| Formula | Symmetry | System | experimental value | Functional | Remark | Result |
|---|---|---|---|---|---|---|
| ordered W₀.₄Mo₀.₆Se₂ | Cm | - | - | PET-OMAD-S+D3(BJ) (machine-learned potential) | - | formation energy -0.65 eV/atom |
| Li3 Ni2 O6 Sb1 | C2/m | - | - | GGA-PBEsol | - | magnetic moment 0.33 μB/atom |
| Cu4 Si2 Y3 | C2/m | - | - | DFT-LDA | - | volume 17.4 Å³/atom |
| NaMoO3F | P21/m | - | - | r²SCAN | - | shortest distance between two atoms 1.697 Å |
| B1 Pt2 | P6₃/mmc | Fe on the Pt site (Fe(Pt)), 1/16 substitution | - | BLYP | - | density of states within about 0.4 eV of the Fermi level 0.528 states/eV per atom; spin polarisation near the Fermi level -12.17 %; net spin moment of the cell 2.91 μB; largest spin moment on one atom 2.662 μB |
| Cd7 Na1 O8 | Fmmm | closely spaced impurity pair | - | HISS | - | density of states within about 0.4 eV of the Fermi level 0.469 states/eV per atom |
| Mg2BiO4 | I41/amd | neutral Mg vacancy, 28-atom cell | - | r²SCAN | - | density of states within about 0.4 eV of the Fermi level 0.170 states/eV per atom |
| TaNiSi | R-3m | Al substituting for Si, 1 in 8 | - | r2SCAN-L | doubtful: it includes the strain energy of another functional's geometry | substitution energy -0.04 eV |
| Ba1 Ga2 In1 Zn1 | Imm2 | - | - | r2SCAN+SOC | - | formation energy -0.45 eV/atom |
| S1 Se2 Sr3 | P3̄m1 | (112̄0) slab, 10.8-Å-thick slab | - | DFT-LDA | - | ionization potential 3.79 eV |
| As1 S1 | C2/m | Sb on the S site (Sb(S)), 1/24 substitution | - | optPBE-vdW | - | substitution energy 0.80 eV |
| Nb3Ir4Zn | P4/mmm | (110) surface, 8.1 Å film | - | GGA-PBEsol | - | density of states within about 0.2 eV of the Fermi level 0.888 states/eV per atom |
| Al1 Au2 | Cmc2₁ | (010) slab, 17.7-Å-thick slab | - | r²SCAN | - | density of states within about 0.2 eV of the Fermi level 0.289 states/eV per atom |
| Bi2 Se2 Te1 | Cm | - | Bi2 Se2 Te1 (R-3m): volume = 29.43 Å³/atom (diffraction) | r2SCAN+D3(BJ) | - | volume 31.4 Å³/atom |
| Cu1 Nb1 Pt1 | P6̄m2 | (112̄0) slab, 8.6-Å-thick slab | - | r²SCAN | - | surface energy 2.39 J/m2 |
| ZrBrCl | - | neutral Br-on-Cl antisite in a sheet, 36-atom cell | - | GGA-PBEsol | - | ionization potential 4.38 eV |
| TaSn4S6Se4 | P3m1 | In substituting for Sn (site 2 of 4), 1 in 12 | - | r²SCAN | - | density of states within about 0.4 eV of the Fermi level 0.394 states/eV per atom |
| Nb5Ge | Cmmm | (010) surface, 6.8 Å film | - | GGA-PBEsol | - | surface energy 2.77 J/m2 |
| ordered Hf₀.₂Zr₀.₈C | I4/mmm | - | - | HSE | doubtful: it includes the strain energy of another functional's geometry | formation energy -1.02 eV/atom |
| Pt5Ni4 | C2/m | (001) surface, 7.6 Å film | - | MEAM (force field) | - | surface energy 1.84 J/m2 |
| Ag4 Au3 Sn2 | C2/m | (100) slab, 8.9-Å-thick slab | - | r²SCAN | - | surface energy 0.78 J/m2 |
| Ca2 Hf1 Sb4 Zr1 | P2/m | - | - | BLYP | - | density of states within about 0.4 eV of the Fermi level 0.262 states/eV per atom |
| Pt1 Se6 Sn2 | C2/m | - | - | r2SCAN+D3(BJ) | - | volume 24.6 Å³/atom |
| Ba3ScHf2O9 | P-3m1 | neutral N interstitial, 30-atom cell, from the pure elements | - | BEEF-vdW | doubtful: it includes the strain energy of another functional's geometry | formation energy 2.64 eV |